[DFT-HSE06] hexagonal AlTaB4 (P6/mmm, hexagonal): density of states within about 0.2 eV of the Fermi level = 0.111 states/eV per atom, shear modulus (Hill average) = 185.5 GPa, Young's modulus (Hill average) = 442.6 GPa, elastic constant C11 = 688.9 GPa, elastic constant C12 = 116.1 GPa, elastic constant C13 = 40.73 GPa
[DFT-r2SCAN] orthorhombic AgAuCaSr (Amm2, orthorhombic): density = 6.366 g/cm³, mean distance to the nearest neighbour = 3.045 Å, lattice constant a = 4.672 Å, lattice constant b = 4.231 Å, lattice constant c = 11.42 Å, mean distance from the Ag site to its 2 nearest neighbours = 2.877 Å
[r²SCAN+D3(BJ)] hexagonal BBr3 (P6_3/m, hexagonal), 2 GPa: calculated smallest direct gap = 4.084 eV
[EDIP (force field)] 27R-SiC, +0.8% biaxial strain parallel to (0001): energy relative to the unstrained cell = 2.081 meV/atom, mean in-plane stress, positive in tension = 3.987 GPa
[HSE06+D3] YFBr2 (P63/mmc): lattice constant a = 3.959 Å, lattice constant c = 14.36 Å, density = 4.564 g/cm³, mean distance to the nearest neighbour = 2.635 Å
[HISS+SOC] trigonal Ge4SiC3 (P3m1, trigonal): calculated band gap = 0.00 eV
[MACE-MPA-0 (machine-learned potential)] tetragonal InNiRh2B (P4/mmm, tetragonal): elastic constant C44 = 50.34 GPa, Poisson's ratio (Hill average) = 0.324, longitudinal speed of sound in a polycrystal = 5.249 km/s, transverse speed of sound in a polycrystal = 2.677 km/s, elastic Debye temperature = 375.7 K
[revPBE0] P (Amm2), +2% biaxial strain in the (001) plane, other dimensions held: calculated band gap = 2.40 eV [experiment: unstrained P (orthorhombic black phosphorus (A17), Cmce): band gap = 0.35 eV]
[PET-MAD-S 1.6 (machine-learned potential)] tetragonal TiNbC (P4/nmm, tetragonal): volume = 13.4 Å³ per atom
[DFT-PBEsol] tetragonal PtCu (P4/mmm, tetragonal): density of states within about 0.2 eV of the Fermi level = 1.055 states/eV per atom, mean Fermi velocity = 3.670 10⁵ m/s
[DD-r²SCANH] Li2ZnSiS4 (I-4): calculated band gap = 5.23 eV [experiment: Li2ZnSiS4 (orthorhombic): band gap = 3.9 eV]
[PBEsol+D3] GaPO4 (I-4), +1.5% uniaxial strain along [110], other dimensions held (remark: doubtful: it relaxed to a cell whose proportions differ from the given one's by over 8%): energy relative to the unstrained cell = 0.384 meV/atom, uniaxial stress, positive in tension = 0.589 GPa